Computed values

SiGe (space group P63mc) was studied in LDA, where its volume per atom equals 20.6 Å³/atom.
Within PET-OMat-S+D3(BJ) (machine-learned potential), Al₈As₇Sb (space group P-4m2) is found to have a volume per atom of 23.5 Å³/atom.
the Na-Ca-Cd-Bi compound NaCaCdBi (space group F-43m) was studied in HSE, where its length of lattice vector a equals 7.725 angstrom, its ρ equals 5.539 g/cm^3 and its average nearest-neighbour interatomic distance equals 3.345 angstrom.
Within GGA-PBEsol, the sodium thallium niobium oxide Na₂TlNbO₄ (space group I-42m) (-2% biaxial strain parallel to (001)) is found to have a lowest zone-center optical phonon frequency (negative if imaginary) of 24.16 cm⁻¹, an average electronic part of the relative permittivity of 3.907, a mean long-wavelength refractive index of 1.977 and a birefringence Δn (ne − no) of -0.074.
Ca₄N₂ClI (space group P-6m2) (under uniaxial strain of -2% in the [11-20] direction) was studied in r2SCAN0, where its calculated Eg^dir equals 4.464 eV.
LiIn₂SbTe₂ (space group I-4m2) (-0.75% biaxial strain parallel to (110)) was studied in PET-OMAD-S (machine-learned potential) (remark: without LO-TO splitting), where its ω_max(Γ) equals 342 cm⁻¹.
Within PET-OMat-S (machine-learned potential), wurtzite CdTe (space group P63mc) (+1.5% biaxial strain in the (11-20) plane) is found to have a volume per atom of 37.0 Å³/atom. In the lab, unstrained CdTe (F-43m) shows a volume of 34.01 Å³/atom (diffraction).
K₂Mg₂SbBi (space group P4mm) was studied in PET-OMat-S (machine-learned potential), where its enthalpy of formation equals -0.52 eV atom⁻¹.
the Ta-Cr-Mn compound TaCr₂Mn (space group F-43m) (+1.2% biaxial strain parallel to (111)) was studied in HSE, where its calculated band-gap energy equals 0.00 eV.
Within r²SCAN, the barium magnesium phosphide BaMg₅P₄ (space group P-3m1) (under uniaxial strain of +0.75% in the [1-100] direction) is found to have a volume per atom of 22.3 Å³/atom.
the yttrium potassium selenide YKSe₂ (space group P-3m1) (same cell size and shape as YAgSe₂) was studied in r2SCANh, where its calculated Eg^dir equals 3.347 eV.
the lithium tin arsenide LiSnAs (space group R-3m) was studied in LAK (remark: doubtful: the gap is so narrow that the bands may be crossed or inverted), where its calculated Eg^dir equals 0.100 eV.
Within GGA-PBEsol, Cd2Zn2SSe3 (space group Amm2) (remark: doubtful) is found to have an average electronic part of the relative permittivity of 7.440 and a mean long-wavelength refractive index of 2.728.
rhombohedral Bi2Te3 (space group R-3m) was studied in rev-vdW-DF2, where its volume per atom equals 36.0 Å³/atom. In experiments on it, the volume is 33.87 Å³/atom (diffraction).
HfPtS₃Se (space group Cm) was studied in rVV10, where its bulk modulus B0 equals 38 GPa.
Cd₃SnS₂Se₂ (space group Cmmm) was studied in GGA-PBEsol (remark: without LO-TO splitting), where its ω_max(Γ) equals 212 cm⁻¹.